According to MACE-MPA-0 (machine-learned potential), Nb2NiAl3 in P63/mmc, hexagonal (+2.4% biaxial strain in the (10-10) plane) has a strain energy of 16.39 meV per atom and a mean in-plane stress (negative in compression) of 6.898 GPa.
According to GW (G0W0 from PBEsol), SnPtS4 in P3m1, trigonal (-1% biaxial strain in the (0001) plane) has a computed band-gap energy of 1.30 eV.
According to SevenNet-l3i5 (machine-learned potential), NbAs6O12 in R-3 has a G_Hill of 4.91 GPa, an aggregate Young's modulus Y (VRH) of 10.15 GPa, an elastic stiffness coefficient c11 of 13.56 GPa, an elastic stiffness coefficient c12 of 2.68 GPa, an elastic stiffness coefficient c13 of -0.61 GPa and an elastic stiffness coefficient c33 of 6.24 GPa.
Measurements on ZnSe (F-43m) find a volume of 22.55 Å³/atom (diffraction). According to DFT-PBEsol, cubic zinc(II) selenide has a mean atomic volume of 22.3 Å³/atom.
At the HSE06+D3(BJ) level, ordered CdSn0.5Ge0.5S3 in R3, rhombohedral shows a computed minimum vertical band gap of 1.445 eV.
Measurements on MgCl2 (R-3m) find a volume of 21.88 Å³/atom (diffraction). According to optB88-vdW, alpha-magnesium dichloride in R-3m, rhombohedral has a mean atomic volume of 22.6 Å³/atom.
According to hybrid DFT (HSE06), SrBiO3 in P21/c, monoclinic (+3% biaxial strain in the (010) plane) has a threshold energy for strong absorption (10 per micrometer) of 1.978 eV, a R at 589 nm of 40.86 %, a refractive index at a wavelength of 589 nm of 3.939, an extinction coefficient at 589 nm of 1.499, a refractive index at a wavelength of 193 nm of 2.326 and an extinction coefficient at 193 nm of 1.015.
According to optPBE-vdW, SrScAgTe3 in C2/m, monoclinic has an enthalpy of formation of -1.11 eV atom⁻¹.
At the DFT (r2SCAN) level, Sn2Ge5Te7 in R-3m, rhombohedral (-1% uniaxial strain along [0001]) shows a strain energy of 0.625 meV per atom and a longitudinal stress in uniaxial tension (+) or compression (−) of -0.622 GPa.
According to MACE-MPA-0 (machine-learned potential), Pd9Ni2S in P4/mmm, tetragonal has a lowest zone-center optical phonon frequency (negative if imaginary) of -148.3 cm^-1.
At the DFT (r2SCAN) level, Mn4CoNi15 in P4/mmm, tetragonal (remark: doubtful: it includes the strain energy of another functional's geometry) shows an enthalpy of formation of -0.16 eV atom⁻¹.
According to DFT (r2SCAN), Sc3Hf2ZrIr6 in Cmmm, orthorhombic has an a of 4.424 Å, a lattice constant b of 13.26 Å, a c-axis lattice parameter of 6.999 Å, a density of 14.04 g/cc and an average nearest-neighbour interatomic distance of 2.808 Å.
According to DFT (r2SCAN), Mg2InSbO6 in R3, rhombohedral (+2% uniaxial strain along [0001], other dimensions held) has a threshold energy for strong absorption (10 per micrometer) of 4.013 eV, a R at 589 nm of 10.56 %, a refractive index at a wavelength of 589 nm of 1.963, an extinction coefficient at 589 nm of 0.000, a refractive index at a wavelength of 193 nm of 1.987 and an extinction coefficient at 193 nm of 0.567.
According to hybrid DFT (HSE06), Sr2ZnF6 in I4/mmm has a computed minimum vertical band gap of 8.091 eV.
Experiment gives unstrained Rb2Cu2TiS4 (P42/mcm) a volume of 22.95 Å³/atom (153 K, diffraction). At the DFT-PBEsol level, Rb2Cu2TiS4 in P42/mcm, tetragonal (+1% biaxial strain in the (001) plane) shows a mean atomic volume of 22.6 Å³/atom.
At the DFT (r2SCAN) level, CaV2O6 in C2/m (-1.2% biaxial strain in the (001) plane) shows a mean atomic volume of 14.0 Å³/atom.